First-principles data

crystal; space group; case; theory; remark; result; experiment
cubic Ac2IrHg; Fm-3m; -; r2SCAN; -; "density 12.28 g/cm³; energy above competing phases 191 meV/atom; cohesive energy 4.15 eV/atom; states at Fermi level 0.62 per eV per atom"; -
orthorhombic Cu3NbSe2S2; Cmm2; -; HSE06; -; energy of formation -0.71 eV per atom; -
tetragonal AgAuBr4; I4/mcm; -; r²SCAN+rVV10; -; volume 26.9 Å³ per atom; -
NaAlMo2O8; P-3m1; -; HSE06; -; calculated band gap 5.34 eV; NaAlMo2O8 (monoclinic, C2/c): optical gap = 4.5 eV (ceramic, diffuse reflectance)
hexagonal Ca3SnO; P63/mmc; -; HSE06; -; volume 22.9 Å³ per atom; Ca3SnO (Pm-3m): volume = 22.59 Å³/atom (diffraction)
TlAlO2; R32; -; DD-r²SCANH with spin-orbit coupling; -; calculated band gap 3.86 eV; -
hexagonal Lu3NiGa5; P-62m; -; phonons alone in PBEsol, at 300 K; -; mean free path of electrons at 300 K 10.8 nm; -
Sn2OF2; C2/m; -; rev-vdW-DF2; -; volume 18.9 Å³ per atom; volume = 18.87 Å³/atom (diffraction)
tetragonal PbSO4; I41/a; -; r2SCAN; -; volume 13.2 Å³ per atom; -
tetragonal LaBi2O4Cl; P4/mmm; -; r²SCAN+rVV10; -; "lowest optical vibration 53 cm⁻¹; highest vibration at Γ, with the longitudinal shift 530 cm⁻¹; total width of the hyperbolic ranges 238 cm⁻¹"; -
NaMnBi; P4/nmm; -; r²SCAN+rVV10; -; volume 25.7 Å³ per atom; -
orthorhombic TcP; Pnma; -; PBEsol; -; "logarithmic mean energy of the phonons that couple 24.4 meV; London penetration depth without defects 71 nm; coherence length without defects 95 nm; spread of the superconducting gap over the Fermi surface 57 %; product of λ and the phonons' mean square energy 463 meV²"; -
CrB-type HfAl; -; wavelength: 633, thickness: 10; r²SCAN+rVV10, for the best-conducting or the mean polarisation; -; energy of the lowest plasmon for the best-conducting or the mean polarisation 17.27 eV; -
rhombohedral InPb; R-3m; -; isotropic Eliashberg theory in r²SCAN; -; superconducting temperature by isotropic Eliashberg theory 6.1 K; InPb (phase not stated): superconducting temperature = 6.65 K
monoclinic Li2HfO3; C2/c; -; r2SCAN; -; "electronic permittivity 3.72; lowest optical vibration 85 cm⁻¹; highest vibration at Γ, with the longitudinal shift 813 cm⁻¹; largest principal refractive index 1.99; largest principal Born charge of Hf 5.81 e"; -
rhombohedral K2Sn2O3; R32; -; r2SCAN; -; volume 21.3 Å³ per atom; K2Sn2O3 (R-3m): volume = 21.28 Å³/atom (diffraction)
Rb7Au3W2O8; P-3m1; -; HSE06; -; calculated least direct gap 2.75 eV; -
NaMnF3; Pnma; -; r²SCAN+U; -; net moment 0.00 μB per atom; -
HoAuCd; P-62m; -; PBEsol, at 300 K with vibrations; -; volume at 300 K with vibrations by PBEsol 21.81 Å³ per atom; -
rhombohedral Rb2Pd3PtO6; R-3m; -; r2SCAN; with a line 84% as strong at 487 cm⁻¹; frequency of the strongest infrared line 558 cm⁻¹; -
rhombohedral LaBiMgO3(TeO3); R3; -; r2SCAN; -; volume 15.6 Å³ per atom; -
Sc3IF8; I4mm; -; r²SCAN, of the electrons alone, at long wavelengths; -; "refractive index 1.646; birefringence 0.003"; -
monoclinic Na2TiN2; C2/c; temperature: 300; Boltzmann equation in PET-MAD (on a structure that the potential relaxed and DFT didn't); -; "mean lattice thermal conductivity at 300 K by the Boltzmann equation in a learned potential 6.40 W/(m K); lattice thermal conductivity in its best direction at 300 K by the Boltzmann equation in a learned potential 11.90 W/(m K); lattice thermal conductivity in its worst direction at 300 K by the Boltzmann equation in a learned potential 3.60 W/(m K); ratio of the best direction's lattice thermal conductivity to the worst's at 300 K by the Boltzmann equation in a learned potential 3.28; mean lattice thermal conductivity with one isotope of each element at 300 K by the Boltzmann equation in a learned potential 6.60 W/(m K); mean width of the phonons, as a share of their frequency, at 300 K by the Boltzmann equation in a learned potential 2.6 %"; -
Ti2PdSb3; P-4m2; -; r2SCAN; -; resistivity at 300 K of a square wire 8 nm wide in r2SCAN 60.4 μΩ cm; -
tetragonal SrZnF4; I41/a; -; HSE06; -; calculated band gap 7.61 eV; -
Ca3Rh4Ge4; I-43m; -; r2SCAN; -; "density 6.32 g/cm³; energy above competing phases 19 meV/atom; cohesive energy 4.79 eV/atom; states at Fermi level 0.38 per eV per atom"; -
trigonal Hg3SbF6; P-31m; -; r²SCAN+rVV10; -; energy of formation -1.85 eV per atom; -
BaAu2GeSe4; I222; -; r²SCAN+rVV10; -; mean electron mass 0.47 electron masses; -
trigonal NaLi2Cu2S3; P-3m1; -; r²SCAN+rVV10; -; calculated band gap 0.00 eV; -
tetragonal Cs2Br5F; P4mm; -; r²SCAN+rVV10; -; calculated least direct gap 1.59 eV; -
trigonal CdSn4Te5; P3m1; -; r²SCAN+rVV10; -; "density 6.18 g/cm³; energy above competing phases 23 meV/atom; cohesive energy 3.08 eV/atom"; -
rhombohedral KYTe2; R-3m; -; r²SCAN+rVV10; -; "change of the mean refractive index with pressure 25.71 10⁻³ per GPa; largest stress-optic coefficient 10.3 per TPa; largest acousto-optic figure of merit for longitudinal sound 18.44 10⁻¹⁵ s³/kg; largest Brillouin figure n⁷p²/ρv 614.4 10⁻⁹ m² s/kg"; -